Computed values

Sb2SeTe2, sheet, +0.8% biaxial strain in its plane; DFT-LDA (remark: doubtful); VBM depth below vacuum 5.16 eV
Ga2Mn3N2V3 (space group P-4m2); MACE-MPA-0 (machine-learned potential) (remark: without LO-TO splitting); highest optical phonon frequency at Γ 548 1/cm
LiFePO4 (space group R-3), +3% biaxial strain in the (0001) plane; DFT (PBE) (remark: not the ground state); largest on-site spin moment 3.344 μ_B; E_strained − E_unstrained 11.16 meV/atom; mean in-plane stress σ∥ (positive = tensile) 5.083 GPa; vs lab value: unstrained LiFePO4 (olivine, Pnma): ordered moment 3.93 μB (single crystal, for Fe, 10 K, single-crystal neutron diffraction)
MgZnCu (space group Imma), +3.6% uniaxial strain along [100]; DFT-LDA; maximum distance from Mg to its first-shell neighbors 3.047 Å
NbRu3Ti2 (space group P4/mmm); DFT (r2SCAN); calculated band-gap energy 0.00 eV
TiSiO4 (titanium orthosilicate) (space group P2); MACE-MPA-0+D3(BJ) (machine-learned potential); average volume per atom 16.7 Å³ per atom
CdHgSeTe (space group P3m1), -1.5% uniaxial strain along [0001]; PBE+D3(BJ); minimum optical phonon frequency ω_min at the Γ point (imaginary modes negative) 18.14 1/cm
In2NPSr4 (space group Amm2); DFT (PBEsol) (remark: doubtful: it includes the strain energy of another functional's geometry); enthalpy of formation -0.59 eV/atom
β-Cu2HgI4 (space group I-42m), -1.2% biaxial strain in the (100) plane; DFT (r2SCAN); hole eff. mass (directional harmonic avg.) 0.521 m0; E_strained − E_unstrained 0.795 meV/atom; mean in-plane stress σ∥ (positive = tensile) -0.285 GPa
HfPtS4, ultrathin sheet, ε_biax = +0.5% in plane; HSE03; calculated smallest direct gap 1.946 eV
Se3Cl2 (space group P21/c), +2.4% uniaxial strain along [100]; r²SCAN+D3(BJ); average electron effective mass 0.99 m0
HfZr (space group P-6m2), under 6 GPa; PET-OMAD-S (machine-learned potential); average volume per atom 20.8 Å³ per atom
MnGaAlS4, sheet, +4.5% uniaxial strain in its plane, at right angles to a shortest lattice vector, other dimensions held; DFT (PBE); average distance from each atom to its closest neighbor 2.332 Å; z_max − z_min of the atomic positions 9.006 Å; shortest Al–neighbor distance in the first coordination shell 2.205 Å; maximum distance from Al to its first-shell neighbors 2.390 Å
Fe (iron) (space group Fm-3m); DFT (r2SCAN) (remark: doubtful); C11 90.69 GPa; C12 188.1 GPa; C44 69.29 GPa; largest on-site spin moment 2.949 μ_B; vs lab value: Fe (γ (fcc), Fm-3m): ordered moment 0.7 μB (for Fe, approximate, metastable γ-Fe at low temperature)
GeSi (space group Pmma); DFT (PBE); minimum optical phonon frequency ω_min at the Γ point (imaginary modes negative) 98.47 1/cm
WMoSeSTe2 (space group P3m1); GW (G0W0 from LDA) (remark: doubtful); calculated smallest direct gap 1.151 eV
HfMg2O6Si (space group R3); GW (G0W0 from PBE); calculated band-gap energy 6.91 eV
LiNO3 (lithium nitrate) (space group R-3c), ε = +2.25% along [11-20], all other strain components zero; PET-MAD-S 1.6 (machine-learned potential); E_strained − E_unstrained 1.517 meV/atom; uniaxial stress (tension positive) 2.146 GPa
AgCl2Na (space group P4/mmm), biaxially strained by +1.6% in the (110) plane; GW (G0W0 from PBE); calculated band-gap energy 2.93 eV
CuGdLaO4 (space group Cmcm); MACE-MPA-0 (machine-learned potential); average volume per atom 13.8 Å³ per atom
BaO6SnTi2 (space group P4/mmm); PBE+U (remark: doubtful); hole eff. mass (directional harmonic avg.) 0.837 m0
rutile titanium dioxide; rev-vdW-DF2; calculated band-gap energy 1.76 eV; vs lab value: band gap 3.0 eV (rutile, bulk)
LaO6Pb2Ta (space group C2/m), +2.4% (001) biaxial strain, out-of-plane dimension fixed; DFT (PBE); hole eff. mass (directional harmonic avg.) 0.954 m0
MgInSe2I (space group P2/m); PET-MAD-S 1.6 (machine-learned potential); average volume per atom 29.0 Å³ per atom
GaInO6Sc2 (space group P-3m1); MACE-MPA-0+D3(BJ) (machine-learned potential) (remark: without LO-TO splitting); highest optical phonon frequency at Γ 610 1/cm
CuO2Sn (space group P4mm), ε_[001] = +4.5%, uniaxial; SCAN; electronic DOS in a window of about ±0.2 eV centered on the Fermi energy 0.347 states/eV per atom; mean carrier speed at the Fermi energy 3.879 10⁵ m/s
S4SnTi (space group P-3m1), biaxially strained by +0.8% in the (0001) plane; DFT-LDA; minimum optical phonon frequency ω_min at the Γ point (imaginary modes negative) 31.77 1/cm
TaCu2Al (space group P4mm); PET-OMat-S (machine-learned potential); VRH shear modulus G 55.54 GPa; E_VRH 147.8 GPa; C11 215.6 GPa; C12 102.6 GPa; C13 133.4 GPa; C33 151.3 GPa
CHfN6Zr6 (space group Cm), biaxially strained by -1.5% in the (100) plane; DFT-LDA; average volume per atom 11.4 Å³ per atom
Na6PSbTe8 (space group Amm2); DFT (PBE); enthalpy of formation -0.50 eV/atom
monoclinic rubidium tantalate (space group C2/m), ε_[010] = +2.4%, uniaxial; PET-OMAD-S (machine-learned potential); average volume per atom 16.7 Å³ per atom; vs lab value: unstrained RbTaO3 (C2/m): volume 16.53 Å³/atom (diffraction)
BiLi2NbO6 (space group R3); DFT (PBEsol); calculated smallest direct gap 1.690 eV